## D022 titanium trialuminide (space group I4/mmm, no. 139), In_Ti, on 1 of 16 sublattice sites
optB88-vdW results
density of states within about 0.4 eV of the Fermi energy: 0.458 states/eV per atom

## Hf3PtS8 (space group P2/m, no. 10), two-dimensional structure, 2 ML
optB88-vdW results
hole eff. mass (directional harmonic avg.): 0.524 m_0

## rock-salt tin telluride(11-20) surface (space group Fm-3m, no. 225), thickness t = 13.3 Å
DFT-PBEsol results
E_surf: 0.3 J/m²

## HfTiNi2Si2 (space group Amm2)
optPBE-vdW results
volume per atom: 15 Å³/atom

## CeSbTe (space group P4/nmm, no. 129)
DFT-r2SCAN results
remark: doubtful: the cell isn't fully relaxed
volume per atom: 30 Å³/atom
experimental value: CeSbTe (Pnma): volume = 30.15 Å³/atom (diffraction)

## Rb2CuBr3 (space group Pnma, no. 62), Cu_i⁰, supercell of 48 atoms
DD-RSH-CAM results
theoretical largest E_g near the Fermi energy: 3.606 eV
theoretical occupied-unoccupied gap: 1.906 eV
net μ_spin per cell: 1 μ_B
maximum spin magnetic moment on a single atom: 0.222 μ_B

## ScZrCo2 (space group Fm-3m, no. 225)
DFT-PBEsol results
remark: doubtful
net magnetic moment μ: 0.2 μB per atom

## Y3CuO6(110) surface (space group P-1, no. 2), thickness t = 11.5 Å
HISS results
conduction band minimum below the vacuum level: 4.3 eV

## Zr2Sn2PtS10 (space group P-3m1), neutral S vacancy (site 2 of 5), 45-atom cell
DD-RSH-CAM results
theoretical largest E_g near the Fermi energy: 0.510 eV
theoretical occupied-unoccupied gap: 0.510 eV

## triclinic copper tungstate (space group P-1, no. 2), Ca_W, on 1 of 4 sublattice sites
DFT-HSE06 results
remark: not the ground state
theoretical largest E_g near the Fermi energy: 1.719 eV
theoretical occupied-unoccupied gap: 1.719 eV
net μ_spin per cell: 2 μ_B
maximum spin magnetic moment on a single atom: 0.782 μ_B
experimental value: undoped CuWO4 (P-1): band gap = 2.3 eV

## La2Pt2SiGe3 (space group Amm2, no. 38)
PET-OMat-S (machine-learned potential) results
heat of formation: -0.9 eV atom⁻¹

## MnCo2Al (space group Fm-3m), Ni substituting for Co, 25% Ni
DFT-PBEsol results
density of states within about 0.4 eV of the Fermi energy: 0.514 states/eV per atom
spin polarization P close to the Fermi level: 44.72 %
net μ_spin per cell: 8.952 μ_B
maximum spin magnetic moment on a single atom: 2.837 μ_B

## Sc2Zn (space group I4/mmm), (100) surface, 4.9 Å film
DFT-PBEsol results
density of states within about 0.2 eV of the Fermi energy: 1.489 states/eV per atom

## MgCu2SiS4 (space group I-42m, no. 121)
DFT (LDA) results
hole eff. mass (directional harmonic avg.): 0.623 m_0

## Ti4PdZn (space group P4/mmm)
WC results
theoretical band gap: 0.0 eV

## KAg3Cl6 (space group Cmmm, no. 65)
PET-MAD-S 1.6 (machine-learned potential) results
heat of formation: -0.9 eV atom⁻¹

## Ru2Ni5Ge2Si2 (space group P3m1)
v2-sregTM results
density of states within about 0.4 eV of the Fermi energy: 0.582 states/eV per atom

## ZrMoS2Te2 (space group P3m1, no. 156), V_Zr⁰, 24 atoms per supercell, pure elements as reference
SevenNet-0 (machine-learned potential) results
remark: doubtful: it includes the strain energy of another functional's geometry
formation energy: 3.4 eV

## La3AuS6(110) surface (space group P-1, no. 2), thickness t = 3.6 Å
HISS+SOC results
remark: doubtful: it includes the strain energy of another functional's geometry
E_surf: 0.5 J/m²

## Pd5AuCu2 (space group I4/mmm, no. 139), Cd_Cu, x_Cd = 12.5%
r2SCAN+SOC results
density of states within about 0.4 eV of the Fermi energy: 0.802 states/eV per atom

## SrAl2TiO6 (space group C2/c, no. 15)
DFT-PBEsol results
remark: without LO-TO splitting
ω_max(Γ): 849 1/cm

## CoNi2Cu3Al6 (space group Cmmm, no. 65), V_Al⁰ (14-fold site), 24 atoms per supercell, pure elements as reference
r2SCAN+rVV10 results
formation energy: 2.3 eV

## Mo2Ga2C (space group P63/mmc, no. 194)
DFT-PBEsol results
C33: 374.7 GPa
C44: 85.21 GPa
Hill-averaged Poisson ratio: 0.270

## K2Pb2O3 (space group I213), Bi substituting for Pb, 1 in 8
DFT-PBEsol results
remark: doubtful
net μ_spin per cell: 0.481 μ_B
maximum spin magnetic moment on a single atom: 0.028 μ_B